Computed values

crystal	symmetry	functional	remark	volume per atom [Å³ per atom]	expt.
monoclinic B3Ca4O10Pr	Cm	LDA	-	12.2	volume = 13.05 Å³/atom (296 K, diffraction)
orthorhombic C8Rb	Fddd	vdW-DF3-opt2	-	13.2	-
orthorhombic GaLaO3	-	PBEsol, at 300 K with vibrations, on the crystal relaxed again in that	-	11.9	volume = 11.78 Å³/atom (diffraction)
hcp Tm	-	LDA	-	27.2	volume = 30.10 Å³/atom (diffraction)
chalcopyrite CuInS2	I-42d	r2SCAN+D3	-	20.9	volume = 21.20 Å³/atom (diffraction)
trigonal Bi2CaMg2	P-3m1	PBE0	-	30.1	volume = 29.57 Å³/atom (173 K, diffraction)
2H-GaS	-	r2SCAN+rVV10	-	21.6	volume = 21.57 Å³/atom (diffraction)
orthorhombic HfO3Pb	Pbam	r2SCAN+rVV10	-	13.9	volume = 13.97 Å³/atom (diffraction)
calcite-type CNiO3	-	HSE06	-	9.0	volume = 9.05 Å³/atom (diffraction)
tetragonal PbTe3Tl4	I4/mcm	BEEF-vdW	-	35.7	volume = 31.96 Å³/atom (diffraction)
alpha-MnMoO4	-	r2SCAN+rVV10	-	13.9	volume = 14.23 Å³/atom (diffraction)
monoclinic O3W	P21/c	PBE+D3	D3 may have made this false	14.1	volume = 13.22 Å³/atom (diffraction)
B2 AlSc	-	r2SCAN	-	19.2	-
rhombohedral ClO3Rb	R3m	optB88-vdW	-	17.0	volume = 17.51 Å³/atom (diffraction)
cubic Laves phase Cr2Nb	-	PBE+D3	-	13.6	volume = 14.13 Å³/atom (diffraction)
vulcanite CuTe	-	RPBE	it relaxed far from the starting structure	32.1	volume = 22.45 Å³/atom (diffraction)
δ-AsNaSe2	-	revPBE	-	30.7	volume = 26.13 Å³/atom (diffraction)
spinel Ga2O4Zn	Fd-3m	r2SCAN, at 300 K with vibrations	-	10.4	-
hexagonal B2Hf	-	LAK	-	10.1	volume = 9.90 Å³/atom (diffraction)
thiospinel Cr2S4Zn	-	PBE+U	-	18.4	volume = 17.72 Å³/atom (diffraction)
monoclinic CrO4Sr	P21/c	B3LYP	-	15.0	volume = 14.26 Å³/atom (diffraction)
tetragonal ClMoNa3O4	P4/nmm	revTPSS	-	17.0	volume = 16.66 Å³/atom (296 K, diffraction)
monoclinic Al4W	Cm	SCAN	-	15.7	-
chalcopyrite-type P2SiZn	-	r2SCAN	-	18.9	-